Simulation summary

Formula	Symmetry	System	Functional	Remark	Result	lab value
Cd3S2Se	P-4m2	-	r²SCAN	-	hole effective mass mh* harmonically averaged over directions 0.349 m₀	-
Mg2LuBiO6	R3	-	WC	-	hole effective mass mh* harmonically averaged over directions 2.923 m₀	-
NbF5 (niobium pentafluoride)	P4/n	under an applied pressure of 1.5 GPa	r²SCAN+D3(BJ)	doubtful	hole effective mass mh* harmonically averaged over directions 6.731 m₀	-
C4H8N2O2Se	P-1	-0.5% equibiaxial strain in (010)	r²SCAN+D3(BJ)	doubtful	hole effective mass mh* harmonically averaged over directions 3.393 m₀	-
Al2Se3 (aluminum selenide)	Imm2	-	AM05	-	hole effective mass mh* harmonically averaged over directions 0.914 m₀	-
ordered ZnGeAs1.5P0.5	C2	-	r²SCAN	-	hole effective mass mh* harmonically averaged over directions 0.136 m₀	-
CsNiF3 (cesium nickel fluoride)	Pm-3m	-	AM05+U	-	hole effective mass mh* harmonically averaged over directions 1.518 m₀; maximum atom-resolved spin moment 1.840 μ_B	CsNiF3 (P63/mmc): ordered moment 2.26 μB (for Ni, neutron diffraction)
petzite Ag3AuTe2	-	-	r²SCAN+D3(BJ)	-	hole effective mass mh* harmonically averaged over directions 0.684 m₀	-
Al7P3As3Sb	Imm2	-	AM05	doubtful	hole effective mass mh* harmonically averaged over directions 0.389 m₀	-
K3Mg2F7	I4/mmm	(001) plane strained biaxially by -3%, remaining dimensions unchanged	GGA-PBEsol	-	hole effective mass mh* harmonically averaged over directions 3.197 m₀; ΔE vs. the undeformed cell 14.39 meV atom⁻¹; average in-plane stress (σxx + σyy)/2 (tensile > 0) -5.380 GPa	-
cubic perovskite strontium metasilicate	-	-1% equibiaxial strain in (001)	TASK	doubtful	hole effective mass mh* harmonically averaged over directions 1.007 m₀	-
Ga5NPAs3	Imm2	-	r²SCAN	-	hole effective mass mh* harmonically averaged over directions 0.132 m₀	-
YCuS2	C2/m	fixed YCuSe2 cell	HSE12s	doubtful	hole effective mass mh* harmonically averaged over directions 1.176 m₀	-
rhombohedral aluminum carbide	R-3m	under +1.12% shear between [0001] and [11-20]	r²SCAN	-	hole effective mass mh* harmonically averaged over directions 0.749 m₀; ΔE vs. the undeformed cell 0.516 meV atom⁻¹; shear stress 1.298 GPa	-
Sr3Al3Si2SbO14	P321	-	r²SCAN	doubtful	hole effective mass mh* harmonically averaged over directions 5.014 m₀	-
CAl4Cl6O	R3m	-	HSE06+D3	doubtful	hole effective mass mh* harmonically averaged over directions 1.310 m₀	-